First-principles data

[SevenNet-0+D3(BJ) (machine-learned potential)] Ba2CdTeO6 in R-3, +1.2% biaxial strain in the (0001) plane: volume = 15 Å³/atom
[HSE06] Zr8In in I4/mmm: volume = 23 Å³/atom
[LDA] Al3InP2As2 in R3m, no. 160, P = 4 GPa: volume = 21 Å³/atom
[PBEsol] GaIr2Zn in Fm-3m, no. 225: volume = 13 Å³/atom
[WC] hcp tin in P63/mmc, no. 194: volume = 26 Å³/atom; vs experimental value: Sn (I41/amd): volume = 27.06 Å³/atom (298 K, diffraction)
[r2SCAN] TlPS3 in Immm, no. 71: volume = 25 Å³/atom; vs experimental value: volume = 24.65 Å³/atom (diffraction)
[r2SCAN] AlAg3 in Pmm2, no. 25: volume = 17 Å³/atom
[PBEsol] ZnMgSe2 in I-42d, no. 122: volume = 24 Å³/atom
[r2SCAN+rVV10] RuRhAl in Cmcm: volume = 14 Å³/atom
[optB88-vdW] CuZnSrGe2 in I-4m2, no. 119: volume = 20 Å³/atom
[HSE06] Zn2Ti3Si in P4/mmm, no. 123: volume = 15 Å³/atom
[LDA] Hg7Se6Te in R3m, no. 160, P = 2 GPa: volume = 28 Å³/atom
[LDA] GaIr2Sc in Fm-3m, no. 225, +2% biaxial strain parallel to (110): volume = 15 Å³/atom
[HSE06] Cd4SnGeO8 in C2/m, +1% biaxial strain in the (010) plane: volume = 13 Å³/atom
[r2SCAN] AlZnSbTe in R3m, no. 160: volume = 29 Å³/atom
[SG4] In3SbSe2 in Immm, at 0.5 GPa: volume = 25 Å³/atom